First-principles data

ZnSiN2 in R3m, under biaxial strain of -2% in the (0001) plane by PBE -> lattice parameter a 3.024 Å, cell parameter along the c axis 15.84 Å, density 4.824 g/cm^3, avg. NN distance r_NN 1.777 Å, shortest Zn nearest-neighbour distance 1.940 Å, largest Zn–ligand distance in the first coordination shell 2.123 Å
Mn6IrPd in P-6m2, +1.6% uniaxial strain parallel to [0001] by PBE -> lattice parameter a 5.176 Å, cell parameter along the c axis 4.094 Å, density 10.98 g/cm^3, avg. NN distance r_NN 2.427 Å, shortest Ir nearest-neighbour distance 2.591 Å, largest Ir–ligand distance in the first coordination shell 2.608 Å
CoNi3Cu2Sn2 in Pm, under biaxial strain of +2.4% in the (010) plane by PBEsol -> lattice parameter a 4.718 Å, length of lattice vector b 4.135 Å, cell parameter along the c axis 5.374 Å, density 9.496 g/cm^3, avg. NN distance r_NN 2.560 Å, shortest Sn nearest-neighbour distance 2.612 Å
SnPI in Cm by PBEsol -> lattice parameter a 13.10 Å, length of lattice vector b 7.762 Å, cell parameter along the c axis 9.119 Å, density 5.055 g/cm^3, avg. NN distance r_NN 2.696 Å, conventional unit-cell parameter β 128.4 deg
TiS3 in P21/m, under biaxial strain of +1.5% in the (001) plane by PBE+D3(BJ) -> lattice parameter a 4.971 Å, length of lattice vector b 3.426 Å, cell parameter along the c axis 8.611 Å, density 3.288 g/cm^3, avg. NN distance r_NN 2.250 Å, shortest Ti nearest-neighbour distance 2.458 Å; vs observed: TiS3 (P21/m): a = 4.973, b = 3.405, c = 8.815 Å (powder XRD at room temperature, on the paper's own axes); unstrained TiS3 (P21/m): density = 3.25 g/cm³ (x-ray)
hexagonal Ge2Sb2Te5 in P-3m1 by rVV10 -> lattice parameter a 4.351 Å, cell parameter along the c axis 17.35 Å, density 5.996 g/cm^3, avg. NN distance r_NN 3.046 Å; vs observed: a = 4.225, c = 17.239 Å (hexagonal), density = 6.35 g/cm³ (trigonal, single crystal, X-ray density)
ordered Cd0.5Hg0.5S in Pmm2 by PBE -> lattice parameter a 4.224 Å, length of lattice vector b 4.224 Å, cell parameter along the c axis 17.86 Å, density 5.896 g/cm^3, avg. NN distance r_NN 2.579 Å, shortest Cd nearest-neighbour distance 2.571 Å
cubic Mg2Sn by PBEsol -> lattice parameter a 6.736 Å, density 3.636 g/cm^3, avg. NN distance r_NN 2.917 Å; vs observed: a = 6.777 Å (fluorite type (C1)), density = 3.6 g/cm³ (300 K)
PtCoOSe in R3m by PBE -> lattice parameter a 3.142 Å, cell parameter along the c axis 20.00 Å, density 10.16 g/cm^3, avg. NN distance r_NN 2.074 Å, shortest Pt nearest-neighbour distance 1.994 Å, largest Pt–ligand distance in the first coordination shell 1.994 Å
RuCo2NiSi8 in R3m, at a pressure of 2.5 GPa by r2SCAN -> lattice parameter a 3.760 Å, cell parameter along the c axis 38.20 Å, density 5.351 g/cm^3, avg. NN distance r_NN 2.285 Å, shortest Ru nearest-neighbour distance 2.378 Å, largest Ru–ligand distance in the first coordination shell 2.545 Å
In2SbBi in P21/m by PBEsol -> lattice parameter a 4.866 Å, length of lattice vector b 4.831 Å, cell parameter along the c axis 9.679 Å, density 8.180 g/cm^3, avg. NN distance r_NN 3.038 Å, conventional unit-cell parameter β 90.00 deg
NiFe in P4mm by PBE -> lattice parameter a 2.505 Å, cell parameter along the c axis 14.42 Å, density 8.411 g/cm^3, avg. NN distance r_NN 2.505 Å, shortest Fe nearest-neighbour distance 2.505 Å, largest Fe–ligand distance in the first coordination shell 2.608 Å; vs observed: NiFe (tetrataenite, P4/mmm): density = 8.275 g/cm³ (calculated from cell)
K2LiFeO3 in Cmme by PBE+U -> lattice parameter a 6.054 Å, length of lattice vector b 10.69 Å, cell parameter along the c axis 6.635 Å
LaTiTaO6 in Pna21, under biaxial strain of -1.5% in the (001) plane by PBE -> lattice parameter a 10.93 Å, length of lattice vector b 5.393 Å, cell parameter along the c axis 7.688 Å, density 6.795 g/cm^3, avg. NN distance r_NN 1.973 Å, shortest O nearest-neighbour distance 1.861 Å
Ba2ZrTiO6 in P4/mmm by PBEsol -> lattice parameter a 4.106 Å, cell parameter along the c axis 8.141 Å, density 6.169 g/cm^3, avg. NN distance r_NN 2.175 Å
HfZr3O8 in P-4m2, +2.4% uniaxial strain along [001] by PBE -> lattice parameter a 3.608 Å, cell parameter along the c axis 10.80 Å, density 6.849 g/cm^3, avg. NN distance r_NN 2.067 Å, shortest O nearest-neighbour distance 2.064 Å, largest O–ligand distance in the first coordination shell 2.070 Å